Crystal  Space group  Functional  Volume [A^3/atom]  measured
lithium hexachloroiridate(IV) (Li2IrCl6)  #148  rVV10  20.7  -
SrB2C2  #140  DFT-PBEsol  11.6  -
In3BNP3  Cm  vdW-DF2  20.7  -
ZrCoSi  #62  DFT-r2SCAN  14.6  -
NbCu2  #139  DFT-PBEsol  13.4  -
strontium peroxide (SrO2)  #62  DFT-PBEsol  17.1  SrO2 (I4/mmm): volume = 13.76 Å³/atom (diffraction)
Sn2GeC  #12  DFT-PBEsol  21.7  -
CaGe4O9  #5  MACE-MPA-0 (machine-learned potential)  12.6  -
Sn2Pb3SeTe4  #139  PET-OMAD-S (machine-learned potential)  31.5  -
CaRuC  P4/nmm  DFT-PBEsol  18.5  -
Zr3TiCo2Ni2Ge4  Pm  HISS  14.7  -
Ga3Al2P4Sb  #8  DFT-HSE06  21.9  -
Ac2SeSH2  C2/m  DFT-PBEsol  20.3  -
ZrCuGa  F-43m  DFT-PBEsol  17.2  -
CrRu3  #194  DFT-r2SCAN  13.1  -
Ag4CdHgSn2S4Se4  #1  DFT-PBEsol  25.5  -
BaSr2PbO5  P-42m  MS1  19.8  -
Ni3Ge2  #166  DFT-PBEsol  12.8  -
Na2MgCoF6  #146  DFT-PBEsol  11.8  -
Ti4C2O  #12  MACE-MPA-0 (machine-learned potential)  11.5  -
Ruddlesden-Popper barium orthostannate  #139  rigid-ion Morse (force field)  16.4  volume = 16.17 Å³/atom (diffraction)
LiCl  F-43m  MACE-MPA-0 (machine-learned potential)  21.5  LiCl (Fm-3m): volume = 17.00 Å³/atom (diffraction)
Hf3Ti2S2Se8  #12  r2SCAN+D3(BJ)  23.4  -
Sn3Ge2Si7  #8  GFN1-xTB (tight binding)  24.2  -